According to PET-MAD-S 1.6 (machine-learned potential), gallium nitride (applied [11̄00]–[112̄0] shear of +2.25%) (remark: without LO-TO splitting) has a top optical phonon of 682 cm⁻¹. As measured, unstrained GaN (P63mc) has a highest zone-centre phonon of 692 cm⁻¹ (300 K, inelastic x-ray scattering).
According to GGA-PBEsol, tetragonal ScHfZnCd (P4mm, tetragonal) (remark: without LO-TO splitting) has a top optical phonon of 202 cm⁻¹.
According to PET-OMat-S+D3(BJ) (machine-learned potential), HfS3 (P21/m) (+1% uniaxial strain along [100]) (remark: without LO-TO splitting) has a top optical phonon of 517 cm⁻¹. In experiments on unstrained HfS3 (monoclinic P2_1/m, P21/m), the highest zone-centre phonon is 524 cm⁻¹ (single crystal, 300 K, Raman).
According to r²SCAN, rhombohedral ordered InP₀.₅Sb₀.₅ (R3m, rhombohedral) (in the In₂AsSb lattice) (remark: without LO-TO splitting) has a top optical phonon of 293 cm⁻¹.
At the GGA-PBEsol level, tetragonal LiAuAl₂S₄ (I4̄, tetragonal) (remark: without LO-TO splitting) shows a top optical phonon of 441 cm⁻¹.
According to HSE, B2 cobalt aluminide (Pm3̄m, cubic) ((111) biaxial strain, ε_∥ = +3%, ε_⊥ = 0) (remark: without LO-TO splitting) has a top optical phonon of 335 cm⁻¹.
At the GGA-PBEsol level, Al6MoWCo4 (I4/mmm) (remark: without LO-TO splitting) shows a top optical phonon of 405 cm⁻¹.
According to MACE-MPA-0 (machine-learned potential), monoclinic Li₂Tl₂STe₃ (C2, monoclinic) (remark: without LO-TO splitting) has a top optical phonon of 343 cm⁻¹.
At the r²SCAN level, monoclinic Ba₂ReH₇ (Cm, monoclinic) ((001) in-plane biaxial strain of +0.8%) (remark: without LO-TO splitting) shows a top optical phonon of 1998 cm⁻¹.
At the GGA-PBEsol level, rhombohedral Zn₂TiGeO₆ (R3, rhombohedral) (remark: without LO-TO splitting) shows a top optical phonon of 744 cm⁻¹.
At the MACE-MPA-0 (machine-learned potential) level, Pb2SnSeS2 (C2/c) (remark: without LO-TO splitting) shows a top optical phonon of 202 cm⁻¹.
According to GGA-PBEsol, cubic tungsten (Pm3̄n, cubic) (-0.5% axial strain in the [110] direction) (remark: without LO-TO splitting) has a top optical phonon of 256 cm⁻¹.
At the PET-MAD-S 1.6 (machine-learned potential) level, monoclinic MgCu₂SiSeTe₃ (Cm, monoclinic) ((001) biaxial strain, ε_∥ = +2.25%, ε_⊥ = 0) (remark: without LO-TO splitting) shows a top optical phonon of 349 cm⁻¹.
According to LDA, tetragonal AgHg₂GaS₄ (I4̄2m, tetragonal) ((001) in-plane biaxial strain of -1%) (remark: without LO-TO splitting) has a top optical phonon of 340 cm⁻¹.
At the GGA-PBEsol level, monoclinic Na₂Ga₂OSe₃ (C2, monoclinic) (remark: without LO-TO splitting) shows a top optical phonon of 602 cm⁻¹.
According to GGA-PBEsol, cubic ZrPtPdMg (F4̄3m, cubic) (remark: without LO-TO splitting) has a top optical phonon of 271 cm⁻¹.
According to HSE, Ca2InO3F (P4/nmm) (remark: without LO-TO splitting) has a top optical phonon of 703 cm⁻¹.
At the PET-OMat-S (machine-learned potential) level, AgZn2 (P-3m1) (remark: without LO-TO splitting) shows a top optical phonon of 174 cm⁻¹.
According to SevenNet-l3i5 (machine-learned potential), cubic K₂AuI (Fm3̄m, cubic) (remark: without LO-TO splitting) has a top optical phonon of 90 cm⁻¹.
At the r²SCAN level, wolframite indium niobate (pressure: 8 GPa) (remark: without LO-TO splitting) shows a top optical phonon of 843 cm⁻¹. Experiment gives InNbO4 (P2/c) at ambient pressure a highest zone-centre phonon of 817 cm⁻¹ (powder, Raman spectroscopy).
At the r²SCAN level, tetragonal CsMg₄P₂As (P4/mmm, tetragonal) (remark: without LO-TO splitting) shows a top optical phonon of 357 cm⁻¹.
At the r²SCAN level, Cu4SnPbSe6 (Cm) (remark: without LO-TO splitting) shows a top optical phonon of 216 cm⁻¹.
According to GGA-PBEsol, trigonal BaInP (P3m1, trigonal) (remark: without LO-TO splitting) has a top optical phonon of 230 cm⁻¹.
According to r²SCAN, orthorhombic Hg₄ZnSe₂Te₃ (Imm2, orthorhombic) (applied [001]–[010] shear of +3%) (remark: without LO-TO splitting) has a top optical phonon of 180 cm⁻¹.
According to PET-OMat-S (machine-learned potential), CuHg2AlSe4 (I-42m) (remark: without LO-TO splitting) has a top optical phonon of 319 cm⁻¹.
According to GGA-PBEsol, Ba3ZnN2O (P4/mmm) (remark: without LO-TO splitting) has a top optical phonon of 641 cm⁻¹.
According to r²SCAN, cubic LaSc₃S₄ (Pm3̄m, cubic) ((001) in-plane biaxial strain of -1.5%) (remark: without LO-TO splitting) has a top optical phonon of 404 cm⁻¹.
According to MACE-MPA-0 (machine-learned potential), rhombohedral CdHgSTe (R3m, rhombohedral) ((101̄0) in-plane biaxial strain of -2.4%) (remark: without LO-TO splitting) has a top optical phonon of 264 cm⁻¹.
At the GGA-PBEsol level, monoclinic In₂Ga₂PSb₃ (Cm, monoclinic) (pressure: 3 GPa) (remark: without LO-TO splitting) shows a top optical phonon of 353 cm⁻¹.
According to r²SCAN, rhombohedral YGaCO (R3̄m, rhombohedral) (-4.5% [11̄00] uniaxial strain, lateral dimensions fixed) (remark: without LO-TO splitting) has a top optical phonon of 694 cm⁻¹.
At the HSE06+D3(BJ) level, VTaCSe2 (P3m1) (+1.5% biaxial strain in the (11-20) plane, other dimensions held) (remark: without LO-TO splitting) shows a top optical phonon of 621 cm⁻¹.
At the r²SCAN level, orthorhombic Tl₂H₂I₃Br (Fmm2, orthorhombic) ((001) in-plane biaxial strain of +0.5%) (remark: without LO-TO splitting) shows a top optical phonon of 1253 cm⁻¹.